Simulation summary

Q: What does DFT (LDA) give for Zr2LiAu (P4/mmm)?
A: The density of states within about 0.2 eV of the Fermi level is 0.984 states/eV per atom and the mean Fermi velocity is 4.149 10⁵ m/s.

Task: estimate the DFT-PBEsol result for WNi2Au (P4/mmm) (on the lattice of WNi2Cu).
Answer: density of states within about 0.2 eV of the Fermi level 0.526 states/eV per atom, mean Fermi velocity 4.775 10⁵ m/s, Drude plasma energy (mean over directions) 6.139 eV, Drude plasma energy (in the basal plane) 6.418 eV, Drude plasma energy (along c) 5.540 eV and resistivity times mean free path, ρλ (mean over directions) 8.197 10⁻¹⁶ Ω m²

Task: estimate the rSCAN result for Ta2WNbP4 (P-6m2).
Answer: density of states within about 0.2 eV of the Fermi level 0.305 states/eV per atom

Q: What does r2SCAN+SOC give for Ag2ZnGeSeTe3 (Cm)?
A: The density of states within about 0.2 eV of the Fermi level is 0.053 states/eV per atom.

Q: What does DFT (r2SCAN) give for YCo4Ga (F-43m) (-2% uniaxial strain along [001])?
A: The density of states within about 0.2 eV of the Fermi level is 0.954 states/eV per atom, the spin polarisation near the Fermi level is -45.27 %, the largest spin moment on one atom is 1.810 μB, the energy relative to the unstrained cell is -2.510 meV/atom and the uniaxial stress, positive in tension is 1.421 GPa.
In experiments on unstrained YCo4Ga (alloy, P6/mmm), the ordered moment is 1.6 μB (for Co, 2 K, powder neutron diffraction).

Q: What does WC give for Sb3Ga2N4As (R3m) (remark: doubtful: it relaxed to a cell whose proportions differ from the given one's by over 8%)?
A: The density of states within about 0.2 eV of the Fermi level is 0.293 states/eV per atom.

Task: estimate the hybrid DFT (HSE06) result for Pd2Ni (I4/mmm) (+3% uniaxial strain along [001], other dimensions held).
Answer: density of states within about 0.2 eV of the Fermi level 0.304 states/eV per atom, spin polarisation near the Fermi level -33.61 %, largest spin moment on one atom 1.380 μB, energy relative to the unstrained cell 7.973 meV/atom and uniaxial stress, positive in tension 6.078 GPa

Task: estimate the rSCAN result for V6PdSb (Pm-3).
Answer: density of states within about 0.2 eV of the Fermi level 1.090 states/eV per atom, spin polarisation near the Fermi level 2.10 % and largest spin moment on one atom 0.383 μB

Q: What does OFR2 give for CaLaPd2As2 (P-3m1) (+3.6% uniaxial strain along [11-20])?
A: The density of states within about 0.2 eV of the Fermi level is 0.333 states/eV per atom.

Task: estimate the DFT (r2SCAN) result for Ba2TiTaO6 (P4/mmm).
Answer: density of states within about 0.2 eV of the Fermi level 0.237 states/eV per atom

Task: estimate the BEEF-vdW result for Li2AuSi (F-43m) (on the lattice of Li2AuGe).
Answer: density of states within about 0.2 eV of the Fermi level 0.285 states/eV per atom, mean Fermi velocity 8.996 10⁵ m/s, Drude plasma energy (mean over directions) 6.411 eV and resistivity times mean free path, ρλ (mean over directions) 11.33 10⁻¹⁶ Ω m²

Task: estimate the optB86b-vdW result for ScNb2Zn (P4/mmm).
Answer: density of states within about 0.2 eV of the Fermi level 1.108 states/eV per atom

Task: estimate the hybrid DFT (HSE06) result for InAl2NSb2 (Cm).
Answer: density of states within about 0.2 eV of the Fermi level 0.207 states/eV per atom

Q: What does DFT (LDA) give for Al3NPSb (P3m1) (on the lattice of Ga3NPSb) (remark: doubtful)?
A: The density of states within about 0.2 eV of the Fermi level is 0.220 states/eV per atom.

Task: estimate the WC result for Zr2CO (R3m) (on the lattice of Ti2CO).
Answer: density of states within about 0.2 eV of the Fermi level 0.151 states/eV per atom and mean Fermi velocity 5.413 10⁵ m/s

Task: estimate the rSCAN result for Y4SbS3 (Cmmm).
Answer: density of states within about 0.2 eV of the Fermi level 0.369 states/eV per atom

Q: What does OFR2 give for RuRhGaGe (F-43m) (on the lattice of RuCoGaGe)?
A: The density of states within about 0.2 eV of the Fermi level is 0.256 states/eV per atom and the mean Fermi velocity is 4.002 10⁵ m/s.

Q: What does WC give for Ag3CuAl2 (P3m1)?
A: The density of states within about 0.2 eV of the Fermi level is 0.271 states/eV per atom.

Q: What does hybrid DFT (HSE06) give for CrC (Fm-3m) (+0.8% biaxial strain in the (110) plane)?
A: The density of states within about 0.2 eV of the Fermi level is 0.130 states/eV per atom, the spin polarisation near the Fermi level is 45.63 %, the largest spin moment on one atom is 2.198 μB, the energy relative to the unstrained cell is -6.392 meV/atom and the mean in-plane stress, positive in tension is -1.431 GPa.

Task: estimate the DFT-PBEsol result for TiPtGe (P-62m).
Answer: density of states within about 0.2 eV of the Fermi level 0.561 states/eV per atom, shear modulus (Hill average) 60.23 GPa, Young's modulus (Hill average) 163.3 GPa, elastic constant C11 263.5 GPa, elastic constant C12 177.8 GPa and elastic constant C13 144.9 GPa

Q: What does r2SCAN+rVV10 give for Zn5S2SeTe2 (C2/m)?
A: The density of states within about 0.2 eV of the Fermi level is 0.119 states/eV per atom.

Task: estimate the rev-vdW-DF2 result for Y2CuNi (P4/mmm).
Answer: density of states within about 0.2 eV of the Fermi level 0.743 states/eV per atom

Task: estimate the hybrid DFT (HSE06) result for V2B3 (Cmcm) (+1% biaxial strain in the (001) plane).
Answer: density of states within about 0.2 eV of the Fermi level 0.299 states/eV per atom, energy relative to the unstrained cell 3.660 meV/atom and mean in-plane stress, positive in tension 7.101 GPa

Q: What does hybrid DFT (HSE06) give for LaY2Cu (P4mm)?
A: The density of states within about 0.2 eV of the Fermi level is 1.158 states/eV per atom.

Q: What does DFT (r2SCAN) give for CsRbAuF6 (Cm) (+2% biaxial strain in the (010) plane) (remark: doubtful: the average over energy may be far from the value at the Fermi level itself, and can even change the other way)?
A: The density of states within about 0.2 eV of the Fermi level is 0.601 states/eV per atom.

Q: What does MS-PBEl give for ordered W0.5Mo0.5C (Amm2)?
A: The density of states within about 0.2 eV of the Fermi level is 0.180 states/eV per atom.

Task: estimate the DFT-PBEsol result for Sc2Co4BCSi2 (Amm2).
Answer: density of states within about 0.2 eV of the Fermi level 0.439 states/eV per atom

Task: estimate the DFT (r2SCAN) result for Sr3PdAl3Ge2 (P-62m) (on the lattice of Ca3PdAl3Ge2) (remark: doubtful).
Answer: density of states within about 0.2 eV of the Fermi level 0.381 states/eV per atom

Task: estimate the HISS+SOC result for La2PdSi (Amm2) (on the lattice of La2CuSi).
Answer: density of states within about 0.2 eV of the Fermi level 0.363 states/eV per atom and mean Fermi velocity 2.861 10⁵ m/s

Task: estimate the r2SCAN-L result for ReB2-type RuB2 (+2% uniaxial strain along [0001], other dimensions held) (remark: doubtful).
Answer: density of states within about 0.2 eV of the Fermi level 0.403 states/eV per atom

Q: What does DFT (r2SCAN) give for CoNiGeSi (Pmn21) (on the lattice of IrNiGeSi) (remark: doubtful)?
A: The density of states within about 0.2 eV of the Fermi level is 0.297 states/eV per atom.

Q: What does BEEF-vdW give for Ga4N3Sb (P3m1)?
A: The density of states within about 0.2 eV of the Fermi level is 0.137 states/eV per atom.